Q: What does PBE give for a two-dimensional (2D) nanosheet of O2V?
A: The mean distance to the nearest neighbour is 1.945 Å, the height between the outermost atoms is 2.264 Å, the lattice constant a is 2.740 Å and the mean distance from the O site to its 3 nearest neighbours is 1.945 Å.

Task: estimate the PET-MAD-S 1.6 (machine-learned potential) result for AlAs2In2Sb (No. 119).
Answer: shear modulus (Hill average) 27.33 GPa, Young's modulus (Hill average) 70.60 GPa, elastic constant C11 97.46 GPa, elastic constant C12 28.36 GPa, elastic constant C13 43.90 GPa and elastic constant C33 81.11 GPa

Task: estimate the PET-MAD-S 1.6 (machine-learned potential) result for Cu3Pd3Sn2 (No. 166) (at 4 gigapascals).
Answer: volume 15 Å³/atom

In experiments on Mo2N (phase not stated), the band gap is 0 eV (a metal, no gap).
Task: estimate the PBE result for Mo2N (No. 162).
Answer: calculated band gap 0.0 eV

Q: What does r2SCAN+rVV10 give for CoF6Hf (No. 225) (remark: doubtful: the run may have ended in a false, metastable or unconverged electronic or spin state)?
A: The calculated band gap is 0.0 eV.

Task: estimate the PBEsol result for AlFeMnPt (No. 216) (remark: without LO-TO splitting).
Answer: top optical phonon 321 cm-1

Q: What does GLLB-SC give for a sheet of WMoTe4?
A: The calculated smallest direct gap is 1.667 eV.

Q: What does rigid-ion Morse (force field) give for O8Ti3Zr (No. 115) (+0.75% strain applied along the [110] axis)?
A: The energy relative to the unstrained cell is 0.461 meV/atom and the uniaxial stress, positive in tension is 1.604 GPa.

Q: What does SevenNet-l3i5 (machine-learned potential) give for HfO8Si2Zr (No. 89)?
A: The energy of formation is -3.0 eV/atom.

Experimentally, Ni (Fm-3m) has a bulk modulus of 176 GPa (fcc, polycrystal).
Task: estimate the EAM (force field) result for Ni.
Answer: bulk modulus 181 GPa

Task: estimate the PBE result for KLiN2Sn (No. 115).
Answer: hole mass (harmonic mean over directions) 1.940 m_e

Experiment gives B2Mo (P6/mmm) a volume of 8.27 Å³/atom (diffraction).
Task: estimate the PBEsol result for B2Mo (No. 194).
Answer: volume 9 Å³/atom

Task: estimate the r2SCAN result for BaPtSi3 (No. 107).
Answer: density of states within about 0.2 eV of the Fermi level 0.328 states/eV per atom

Q: What does HSE06 give for HgK2Te4Ti (No. 121) (-4.5% biaxial strain parallel to (001))?
A: The calculated smallest direct gap is 1.881 eV.

Task: estimate the GW (G0W0 from PBE) result for MgSSe2Zn2 (No. 156) (at the lattice parameters of CdZn2SSe2).
Answer: calculated band gap 2.5 eV

Experiment gives unstrained BH4K (cubic, F-43m) a refractive index of 1.494 (at 589 nm).
Q: What does PBE give for cubic BH4K (No. 216) (-1% strain applied along the [110] axis)?
A: The lowest optical phonon at the zone centre (negative if imaginary) is 161.0 cm⁻¹, the mean electronic relative permittivity is 2.302 and the long-wavelength refractive index (mean over directions) is 1.517.

Task: estimate the LDA result for NbO6Sr2Zr (No. 87) (-1.2% biaxial strain parallel to (100)).
Answer: volume 13 Å³/atom

Q: What does PET-MAD-S 1.6 (machine-learned potential) give for IMgS2Sc (No. 119) (+1.5% (001) biaxial strain, out-of-plane dimension fixed)?
A: The energy relative to the unstrained cell is 3.762 meV/atom and the mean in-plane stress, positive in tension is 1.428 GPa.

Task: estimate the PBEsol result for Nb2Si4TiV (No. 25) (+1.2% strain applied along the [100] axis).
Answer: lattice constant a 3.309 Å, lattice constant b 7.735 Å, lattice constant c 4.584 Å, density 5.619 g/cm³, mean distance to the nearest neighbour 2.552 Å and shortest distance from V to its first shell of neighbours 2.508 Å

Q: What does PET-OMAD-S (machine-learned potential) give for HfO6Pb2Zr (No. 160) (-0.8% strain applied along the [0001] axis)?
A: The volume is 14 Å³/atom.

Measurements on LaS (Fm-3m) at ambient pressure find a volume of 24.24 Å³/atom (diffraction).
Task: estimate the PBEsol result for rock-salt LaS (Fm-3m) (at 4.5 GPa).
Answer: volume 23 Å³/atom

Q: What does PET-OMat-S (machine-learned potential) give for PbSi9 (No. 160)?
A: The energy of formation is 0.2 eV/atom.

Task: estimate the LAK result for MoS3SeTa (No. 156) (remark: doubtful: it includes the strain energy of another functional's geometry).
Answer: energy of formation -1.0 eV/atom

Task: estimate the PBE result for AuAgNi2In2 (P-6m2).
Answer: density 10.53 g/cm³, mean distance to the nearest neighbour 2.686 Å, lattice constant a 4.594 Å, lattice constant c 5.625 Å and mean distance from the Ni site to its 14 nearest neighbours 2.975 Å